Simulation summary

Task: estimate the PBEsol + spin-orbit coupling result for SrAuSi3 [I4mm, no. 107].
Answer: total e–ph coupling constant 0.43, percentage of the electron-phonon coupling constant λ from the three lowest branches 24 %, T_c 0.54 K, superconducting critical temperature T_c (anisotropic calculation) 0.69 K, superconducting transition temperature from the McMillan formula 0.68 K and critical temperature T_c estimated with the Allen–Dynes equation 0.69 K
In experiments on SrAuSi3 (I4mm), the superconducting temperature is 1.54 K (by magnetisation and transport measurements, on a polycrystal).

Task: estimate the r2SCAN+U result for Gd2W2O7 [I41/a, no. 88].
Answer: mean on-site force constant Φ_ii of Gd 188 N/m, mean on-site force constant Φ_ii of W 450 N/m and mean on-site force constant Φ_ii of O 197 N/m

Task: estimate the r2SCAN+rVV10 and r2SCAN result for BaAgScTe3 [P21/m, no. 11].
Answer: position of the strongest infrared absorption band 155 cm^-1, I_IR of the strongest band 674 km/mol, ΣI_IR 1634 km/mol and max. polar LO freq. 239 cm^-1

Task: estimate the r2SCAN and HSE06 result for Bi2Cu(SeO3)4 [P21/c, no. 14].
Answer: position of the strongest infrared absorption band 627 cm^-1, I_IR of the strongest band 2456 km/mol, ΣI_IR 13514 km/mol and max. polar LO freq. 833 cm^-1